Computed values

[DFT (r2SCAN)] rhombohedral Li3Pa3VSe8 (R-3m): volume per atom = 24.4 Å3/atom
[DFT (r2SCAN)] PbBi6O12 (R-3): volume per atom = 15.5 Å3/atom
[DFT (r2SCAN)] tetragonal Pd4In3Al (P4/mmm): volume per atom = 16.6 Å3/atom
[DFT (r2SCAN)] hexagonal Zr6TiSb2 (P-62m): volume per atom = 22.4 Å3/atom
[DFT (r2SCAN)] Pd2SnSb (Pmma): volume per atom = 20.3 Å3/atom
[DFT (r2SCAN)] orthorhombic Ho3FeB7 (Cmcm): volume per atom = 11.1 Å3/atom
[r2SCAN+rVV10] Sn3Bi2Sb6 (R-3m): volume per atom = 30.7 Å3/atom
[r2SCAN+rVV10] monoclinic Ca5MgBr12 (C2/m): volume per atom = 31.2 Å3/atom
[DFT (r2SCAN)] tetragonal KPdCl2F (P4/mmm): volume per atom = 20.9 Å3/atom
[DFT (r2SCAN)] tetragonal CaNiRhGe2 (I-4m2): volume per atom = 17.1 Å3/atom
[DFT (r2SCAN)] Pa2C2S (C2/c): volume per atom = 16.9 Å3/atom
[DFT (r2SCAN)] orthorhombic Er2Pt (Pnma): volume per atom = 23.9 Å3/atom; vs experimental value: volume 23.92 Å³/atom (diffraction)
[DFT (r2SCAN)] Heusler ScAg2In: volume per atom = 19.1 Å3/atom; vs experimental value: volume 18.97 Å³/atom (diffraction)
[r2SCAN+rVV10] triclinic NH4OsCl6 (P-1): volume per atom = 16.9 Å3/atom
[DFT (r2SCAN)] tetragonal LaMg8Ir4 (I4/mmm): volume per atom = 18.5 Å3/atom
[DFT (r2SCAN)] orthorhombic Ti2Rh5Si (Pbam): volume per atom = 13.7 Å3/atom
[r2SCAN+rVV10] orthorhombic K5AuO2At2 (Pbam): volume per atom = 28.0 Å3/atom
[r2SCAN+U] Ag3FePd3O8 (C2/m): volume per atom = 13.8 Å3/atom
[DFT (r2SCAN)] BaLa2O4 (C2/c): volume per atom = 19.9 Å3/atom
[DFT (r2SCAN)] NaSn2 (C2/m): volume per atom = 29.6 Å3/atom; vs experimental value: volume 28.91 Å³/atom (150 K, diffraction)
[r2SCAN+rVV10] CaPdBi2 (Cmcm): volume per atom = 25.7 Å3/atom
[DFT (r2SCAN)] cubic YScZn4 (F-43m): volume per atom = 17.7 Å3/atom
[DFT (r2SCAN)] tetragonal Y15C19 (P4/mnc): volume per atom = 15.2 Å3/atom
[DFT (r2SCAN)] cubic IrPdAl2 (Fm-3m): volume per atom = 13.9 Å3/atom